Calculated properties

* LiLa2SbO6 (P21/c, no. 14), V_Li^{0}, 40-atom host supercell, chemical potentials taken from the elemental phases: WC (remark: doubtful: it includes the strain energy of another functional's geometry) formation energy 5.58 eV
* BaAgGa3 (100) surface (I4mm, no. 107), 9.0 Å thick layer: LDA work function 3.27 eV
* CaZrP2, film with its surfaces parallel to the (11-20) planes, ~9 Å thick, indexed on the ordered crystal's axes, outermost Ca replaced by Ba: HSE12s+SOC ionization potential 3.16 eV
* BaCaCoN2 (C2/m): WC (remark: doubtful: it includes the strain energy of another functional's geometry) formation energy -0.80 eV/atom
* V3W4C2N5 (P3m1, no. 156), Si_C (site 1 of 2), 16.7% Si doping: r²SCAN lattice constant a 2.859 Å, lattice constant c 19.45 Å, mean distance from the doped site to its 6 nearest neighbours 2.305 Å, change in volume per atom 2.273 %
* NiCu5 (P-3m1), (11-20) surface, 7.5 Å film: r2SCAN+rVV10 (remark: doubtful: it includes the strain energy of another functional's geometry) surface energy 2.28 J/m2
* TbTiSi (P4/nmm, no. 129): PBEsol calculated band gap 0.00 eV
* Ag5Cu3 (Cm, no. 8), V_Cu^{0} (next to 8 Ag and 4 Cu), supercell of 32 atoms, under copper-rich conditions: AM05 (remark: doubtful: it includes the strain energy of another functional's geometry) formation energy 1.23 eV
* CdZn7SeTe7 (P1), neutral Se interstitial, 32-atom cell: evGW0@r2SCAN calculated widest gap near the Fermi level 1.671 eV, calculated gap between filled and empty levels 1.671 eV
* Ta3In (110) surface (P4/mmm, no. 123), 12.1 Å thick layer: r2SCAN+D3(BJ) surface energy 2.47 J/m2
* Nb3Ru4Al (P4/mmm), (110) surface, 10.8 Å film: BEEF-vdW density of states within about 0.2 eV of the Fermi level 0.762 states/eV per atom
* LiYF4 (I41/a), (001) surface, 8.0 Å film: r2SCAN+SOC electron affinity 1.37 eV
* PdNiTe (Pnma), (010) surface, 5.6 Å film: TM work function 4.63 eV
* FrPbCO3F (P-6m2, no. 187), F_i^{0}, 28-atom host supercell, chemical potentials taken from the elemental phases: PET-MAD-S 1.6 (machine-learned potential) formation energy -3.13 eV
* Pb6CdSnS8 (P2/m, no. 10): r²SCAN lattice constant a 7.237 Å, lattice constant b 4.168 Å, lattice constant c 13.80 Å
* InGa3Al2N6 (100) surface (C2, no. 5), 9.6 Å thick layer: r²SCAN calculated band gap 1.88 eV
* Ti3V2N4 (C2/m, no. 12): HSE06 (remark: doubtful: it includes the strain energy of another functional's geometry) formation energy -1.56 eV/atom
* Mn5Si3-type Y5Si3, Rh_Si, sublattice concentration 1/12: HSE06 substitution energy 0.50 eV
* strontium hafnate (Cmcm, no. 63), Cd_Sr (8-fold site), sublattice concentration 1/8: PBEsol (remark: doubtful: the cell's symmetry or starting geometry may have kept it from a lower structure) mean distance from the doped site to its 8 nearest neighbours 2.638 Å, change in volume per atom -0.834 %
* Mg2GeO4 (Fd-3m): r²SCAN hole mass (harmonic mean over directions) 0.953 m_e
* BeAg2GeS4 (I-4, no. 82): r2SCAN+D3(BJ) mean electronic relative permittivity 6.487, long-wavelength refractive index (mean over directions) 2.547
* iron(II) oxide (Fm-3m, no. 225): rSCAN density of states within about 0.4 eV of the Fermi level 0.665 states/eV per atom, spin polarisation near the Fermi level -99.86 %, largest spin moment on one atom 3.674 μB [measured: ordered moment 4.03 μB (for Fe, for the composition Fe₀.₉₉O, at 8 K, by neutron diffraction, on a powder)]
* Fe4Co7Pt3 (P4mm, no. 99), Ag_Fe (site 1 of 4), 25% Ag doping: SCAN+rVV10 density of states within about 0.4 eV of the Fermi level 0.570 states/eV per atom, spin polarisation near the Fermi level -49.45 %, net spin moment of the cell 23.11 μB, largest spin moment on one atom 2.947 μB
* LaFeCN (100) surface (P4/nmm, no. 129), 3.6 Å thick layer: BLYP (remark: doubtful) work function 1.86 eV